Computed values

crystal & space group & system & experiment & theory & result \\
\hline
monoclinic Y3Zn4Al2 & C2/m & - & - & r²SCAN & formation energy -0.50 eV/atom \\
C14H14N4O6 & P-1 & -2.4% uniaxial strain along [010] & unstrained C14H14N4O6 (P-1): volume 9.58 Å³/atom (150 K, diffraction) & rVV10 & volume 8.8 Å³/atom \\
cubic BaTiO3 & Pm-3m & - & BaTiO3 (P4mm): formation enthalpy -1647 kJ/mol, or -3.414 eV/atom (298 K) & RPA@r²SCAN & formation energy -3.36 eV/atom \\
hexagonal Ti2WCu6 & P6/mmm & - & - & SCAN+rVV10 & volume 12.7 Å³/atom \\
trigonal In2PAs & P-3m1 & - & - & WC & density of states within about 0.4 eV of the Fermi level 0.403 states/eV per atom \\
tetragonal LiAgIn2Se4 & I-4 & +2% (100) biaxial strain, out-of-plane dimension fixed & - & HSE06 & mean distance to the nearest neighbour 2.631 Å; shortest distance from In to its first shell of neighbours 2.618 Å; longest distance from In to its first shell of neighbours 2.622 Å \\
tetragonal Ba2Ag4CuGe3 & P-4m2 & under biaxial strain of +1.5% in the (001) plane & - & vdW-DF2 & energy relative to the unstrained cell 2.092 meV/atom; mean in-plane stress, positive in tension 0.717 GPa \\
orthorhombic ZrTi2MoZn2 & Cmmm & - & - & LDA (VWN) & calculated band gap 0.00 eV \\